When Sc3ZrH4S2 (P3m1, trigonal) is calculated with GGA-PBEsol, the net spin moment is 0.00 Bohr magnetons per atom.
When B3O2F5 (P2_1, monoclinic) is calculated with r²SCAN, the net spin moment is 0.00 Bohr magnetons per atom.
When Mg4CuAg3Sb4 (magnesium copper silver antimonide) (P-43m, cubic) is calculated with r²SCAN, the net spin moment is 0.00 Bohr magnetons per atom.
When intermetallic MnNiAl2 (P4/mmm, tetragonal) is calculated with r²SCAN, the net spin moment is 0.71 Bohr magnetons per atom. Experiment gives Ni0.5Mn0.5Al (alloy, Pm-3m) a saturation moment per atom of 0.385 μB (4 K, vibrating sample magnetometry).
We ran r²SCAN+rVV10 on CaSO4 (I-42m, tetragonal) and found that its net spin moment is 0.00 Bohr magnetons per atom.
When Ag2ZnI4 (I-4) is calculated with r²SCAN, the net spin moment is 0.00 Bohr magnetons per atom.
We ran r²SCAN on marcasite-type OsP2 and found that its net spin moment is 0.00 Bohr magnetons per atom.
When Ir2B (iridium boride) (Pnnm, orthorhombic) is calculated with r²SCAN, the net spin moment is 0.00 Bohr magnetons per atom.
We ran r²SCAN on Li2CaN (lithium calcium nitride) (P3m1, trigonal) and found that its net spin moment is 0.00 Bohr magnetons per atom.
When intermetallic Sc2CdZn (Fm-3m, cubic) is calculated with r²SCAN, the net spin moment is 0.00 Bohr magnetons per atom.
When Ge3SiO8 (Immm, orthorhombic) is calculated with r²SCAN, the net spin moment is 0.00 Bohr magnetons per atom.
We ran GGA-PBEsol on Sc7As5Te2 (R-3m, rhombohedral) and found that its net spin moment is 0.00 Bohr magnetons per atom.
We ran r²SCAN+U on Ni(BrO3)2 (P2_1, monoclinic) (remark: the magnetic order is undecided) and found that its net spin moment is 0.22 Bohr magnetons per atom.
When Sc5N4F (I4/m, tetragonal) is calculated with r²SCAN, the net spin moment is 0.00 Bohr magnetons per atom.
We ran r²SCAN on Ba3ScRuO6 (barium scandium ruthenium oxide) (R-3c, rhombohedral) (remark: the magnetic order is undecided) and found that its net spin moment is 0.09 Bohr magnetons per atom.
When B3ON2F (Pnma) is calculated with r²SCAN+rVV10, the net spin moment is 0.00 Bohr magnetons per atom.